Computed values

## intermetallic PtRu2GaAl2(100) (space group No. 65), 8.5 Å thin film
DFT-PBEsol results
work function: 4.91 eV

## ordered InP0.5Sb0.5(11-20) (space group No. 156), 4.4 Å thin film
r2SCAN+rVV10 results
ionization potential (IP): 5.44 eV

## Ti2AsPCl2 (space group No. 6)
PBE+D3(BJ) results
average volume per atom: 19.9 Å³ per atom

## ordered NiGe0.5Si0.5 (space group No. 31)
DFT-PBE results
unit-cell parameter a: 3.393 Å
lattice constant b: 5.331 Å
c-axis lattice parameter: 5.737 Å
crystallographic density Dx: 6.978 g/cm³
⟨dNN⟩: 2.322 Å
minimum atomic pair distance r_min: 2.279 Å

## ordered PtGe0.5Si0.5(100) (space group No. 31), 5.5 Å thin film
DFT-PBEsol results
D(E) averaged from about 0.2 eV below to about 0.2 eV above EF: 0.437 states/eV per atom

## TiMg2GeO6 (space group No. 146), gold on the magnesium site (Au_Mg) (site 1 of 2), 1/8 substitution
rSCAN results
total magnetization of the cell: 1 Bohr magnetons
highest spin moment of any atom: 0.524 Bohr magnetons

## fluorite-type CuAl2(111), 9.9 Å thin film
WC results
D(E) averaged from about 0.2 eV below to about 0.2 eV above EF: 0.507 states/eV per atom

## ZrTiSi4 (space group Amm2), (010) surface, 7.2 Å film
DFT-PBE results
D(E) averaged from about 0.2 eV below to about 0.2 eV above EF: 0.625 states/eV per atom

## wurtzite CdSe (space group P63mc), neutral O interstitial, 36-atom cell, Se-rich
MACE-MPA-0 (machine-learned potential) results
defect formation energy: -0.01 eV

## intermetallic LaPdGa6 (space group No. 123), neutral palladium-on-gallium antisite (Pd_Ga) (next to 3 Ga and 2 Pd), 32-atom host supercell
DFT-PBE results
D(E) averaged from about 0.4 eV below to about 0.4 eV above EF: 0.345 states/eV per atom

## intermetallic CoAg(11-20) (space group No. 187), 8.1 Å thin film
DFT-PBE results
theoretical E_gap: 0.00 eV

## L12 Ni3Pd(111), 4.2 Å thin film
DFT-PBE results
E_surf: 1.65 J/m^2

## CdZn4S5 (space group I-4m2), (100) surface, 5.9 Å film
DFT-PBE results
⟨dNN⟩: 2.332 Å
distance between the top and bottom atomic planes of the slab: 4.333 Å
minimum atomic pair distance r_min: 2.285 Å

## InGa2Sb3 (space group I-4m2)
PET-OMat-S (machine-learned potential) results
average volume per atom: 32.1 Å³ per atom

## ordered Mg0.6Hg0.4S0.4Te0.6 (space group No. 8)
DFT-r2SCAN results
effective mass of electrons: 0.18 m0

## ordered Ba0.5Sr0.5F2 (space group No. 166)
DFT (LDA) results
VRH shear modulus G: 31.21 GPa
Hill-averaged Young's modulus: 82.69 GPa
second-order elastic constant C11: 118.4 GPa
second-order elastic constant C12: 58.80 GPa
second-order elastic constant C13: 57.76 GPa

## nickel oxide NiO2 (space group No. 87), (110) slab, 13.3 Å thin film
DFT-PBEsol results
remark: doubtful
distance between the top and bottom atomic planes of the slab: 12.42 Å

## gallium phosphide GaP, (110) slab, 11.7 Å thin film
WC results
E_vac − E_CBM: 4.13 eV
experiment: electron affinity = 3.74 eV ((110) face, photoemission ionisation energy less the band gap)

## intermetallic NiMg (space group No. 221)
DFT (LDA) results
D(E) averaged from about 0.2 eV below to about 0.2 eV above EF: 0.576 states/eV per atom
mean Fermi speed: 4.277 10⁵ m/s

## intermetallic TiNbCu2(001) (space group No. 10), 8.8 Å thin film
DFT-PBE results
remark: doubtful: it includes the strain energy of another functional's geometry
E_surf: 1.94 J/m^2

## titanium tantalum niobium nitride TiTa2Nb2N5 (space group No. 139), neutral vacancy on the tantalum sublattice (V_Ta), 50-atom host supercell
DFT-PBEsol results
D(E) averaged from about 0.4 eV below to about 0.4 eV above EF: 0.391 states/eV per atom

## cadmium indium aluminum oxide CdInAlO4 (space group No. 74), neutral aluminum self-interstitial (Al_i), supercell size: 28 atoms, reference: pure elements
DFT-PBE results
remark: doubtful: it includes the strain energy of another functional's geometry
defect formation energy: 1.45 eV

## iridium platinum nickel silicide IrPtNi2Si4 (space group No. 6), -1% biaxial strain in the (100) plane, indexed on the ordered cell
DFT-PBE results
D(E) averaged from about 0.4 eV below to about 0.4 eV above EF: 0.270 states/eV per atom

## cadmium tin oxide Cd2SnO4 (space group No. 55), (010) slab, 5.0 Å thin film
PBE+D3(BJ) results
E_vac − E_CBM: 4.68 eV